{"compound": "Heusler Co2FeSi", "measured": "ordered moment = 2.6 μB (L2_1 full Heusler, for Fe, 300 K, XMCD at L2)", "method": "r2SCAN+rVV10", "maximum spin magnetic moment on a single atom [Bohr magnetons]": 3.055}